Calculated properties

cubic double perovskite Sr2AlNbO6 (ε_[111] = +1.5%, uniaxial) was studied in M08-HX, where its computed smallest direct gap equals 7.594 eV. InAlO3 (R3m) (+1.5% uniaxial strain along [11-20]) was studied in PBEsol+D3(BJ), where its computed smallest direct gap equals 2.309 eV. As measured, unstrained ZnS (4H, P63mc) has a band gap of 3.85 eV. Within DFT-HSE06, 4H-ZnS (P63mc) (+1.6% uniaxial strain along [0001]) is found to have a computed smallest direct gap of 3.342 eV. Within DFT-r2SCAN, InAl3P3Sb (P3m1) is found to have a computed smallest direct gap of 0.787 eV. Within DFT-HSE06, the silver sodium tin iodide AgNaSn2I6 (R3) is found to have a computed smallest direct gap of 2.423 eV. In the lab, unstrained Mg2Si (Fm-3m) shows a smallest direct gap of 2.17 eV (roughly, at 77 K, by reflectivity). beta-Mg2Si (ε_[001] = -3.6%, uniaxial) was studied in DFT-HSE06, where its computed smallest direct gap equals 2.533 eV, its strain energy equals 10.64 meV atom⁻¹ and its axial stress under uniaxial loading (tensile positive) equals -4.513 GPa. Experiment gives In2S3 (β, I41/amd) a smallest direct gap of 2.03 eV (300 K, optical). In2S3 (R-3) was studied in DFT-HSE06, where its computed smallest direct gap equals 1.558 eV. Within DFT (LDA), Be2SnSiP4 (I-4) is found to have a computed smallest direct gap of 1.194 eV. HgZn3SeTe3 (Pmm2) (shear strain of +2.25% between the [100] and [010] directions) was studied in DFT-HSE06, where its computed smallest direct gap equals 1.212 eV, its strain energy equals 0.659 meV atom⁻¹ and its shear stress equals 0.325 GPa. the yttrium silver tin sulfide YAgSn2S4 (P2/m) (ε_[001] = +1%, uniaxial) was studied in DFT-PBEsol, where its computed smallest direct gap equals 0.691 eV. the barium gallium hydride BaGa2H6 (R3m) was studied in RS-DDH+SOC, where its computed smallest direct gap equals 4.341 eV. Measurements on unstrained InGaZnO4 (R-3m) find a band gap of 3.27 eV (powder, optical gap). the indium gallium zinc oxide InGaZnO4 (R3m) ((11-20) biaxial strain, ε = -3%) was studied in DFT-PBEsol, where its computed smallest direct gap equals 1.274 eV.